Computed values

According to rev-vdW-DF2, NbSnS2Se2 (P-3m1) (+0.5% biaxial strain in the (0001) plane) has a volume of 22 Å³ per atom.

At the HSE06+D3 level, SO2 (Aea2, No. 41) (+1% uniaxial deformation along [010]) shows a volume of 19 Å³ per atom. In the lab, unstrained SO2 (Aea2) shows a volume of 18.45 Å³/atom (143 K, diffraction).

According to DFT-PBEsol, VWGe4 (C2/m) has a volume of 15 Å³ per atom.

According to DFT-r2SCAN, cubic CuLaO3 (external pressure of 8 GPa) has a volume of 11 Å³ per atom. In the lab, CuLaO3 (P4/mmm) at ambient pressure shows a volume of 11.59 Å³/atom (diffraction).

According to DFT-PBEsol, low-temperature orthorhombic CuLa2O4 (-1% (001) biaxial strain) has a volume of 13 Å³ per atom. In the lab, unstrained CuLa2O4 (Cmce) shows a volume of 13.63 Å³/atom (diffraction).

According to DFT-PBEsol, VKCs2Br6 (Fm-3m, No. 225) ((111)-layered antiferromagnetic order) has a volume of 35 Å³ per atom.

According to DFT-r2SCAN, AuCuK2I6 (I4/mmm, No. 139) has a volume of 39 Å³ per atom.

According to MACE-MPA-0 (machine-learned potential), RhSn2 (Cmce) (+1% biaxial strain in the (010) plane) has a volume of 21 Å³ per atom. Measurements on unstrained RhSn2 (I4/mcm) find a volume of 19.25 Å³/atom (diffraction).

According to DFT-PBEsol, Ag2Mn3Ir (Pm, No. 6) (-1% (001) biaxial strain) has a volume of 14 Å³ per atom.

According to DFT-r2SCAN, Ni3CrSe2S2 (Cmm2, No. 35) has a volume of 18 Å³ per atom.

At the optPBE-vdW level, Pt2MoSe5Te (Cm, No. 8) (-0.75% uniaxial deformation along [010]) shows a volume of 24 Å³ per atom.

According to DFT-r2SCAN, K2NiF4-type Ca2GeO4 (I4/mmm, No. 139) has a volume of 12 Å³ per atom. Experiment gives Ca2GeO4 (Pnma) a volume of 14.46 Å³/atom (295 K, diffraction).

At the DFT-HSE06 level, Zn4GeSb3 (Pm-3m, No. 221) shows a volume of 21 Å³ per atom.

At the DFT-r2SCAN level, HfTa2AlC4 (P-1) shows a volume of 11 Å³ per atom.

At the PET-OMAD-S (machine-learned potential) level, AlNb2ZrC2 (P6_3/mmc, No. 194) shows a volume of 14 Å³ per atom.

At the SevenNet-0 (machine-learned potential) level, TiAl3-type Pt3V (+1.2% (001) biaxial strain) shows a volume of 15 Å³ per atom. Measurements on unstrained Pt3V (I4/mmm) find a volume of 14.36 Å³/atom (diffraction).

According to r²SCAN+D3(BJ), Pt3Ti2S5Se5 (P3m1, No. 156) has a volume of 20 Å³ per atom.

At the r²SCAN+D3(BJ) level, GeH3Cl (Cmc21) (at 2 GPa) shows a volume of 14 Å³ per atom.

At the rVV10 level, C2F3N (Cmc21) (at 3 GPa) shows a volume of 12 Å³ per atom.

At the rev-vdW-DF2 level, simple cubic P shows a volume of 15 Å³ per atom. Experiment gives P (Cmce) a volume of 19.03 Å³/atom (293 K, diffraction).

At the DFT-PBEsol level, Co4MnHf5 (P4/mmm, No. 123) shows a volume of 15 Å³ per atom.

At the DFT-r2SCAN level, MnC4N6 (P42/mnm) (remark: not the ground state) shows a volume of 16 Å³ per atom. In experiments on MnC4N6 (Pnnm), the volume is 15.41 Å³/atom (diffraction).

At the MACE-MPA-0 (machine-learned potential) level, Al4PdNi7 (Pm, No. 6) shows a volume of 12 Å³ per atom.

At the DFT-r2SCAN level, SnHgCu2SSe3 (Cm, No. 8) (-0.5% uniaxial deformation along [001]) shows a volume of 24 Å³ per atom.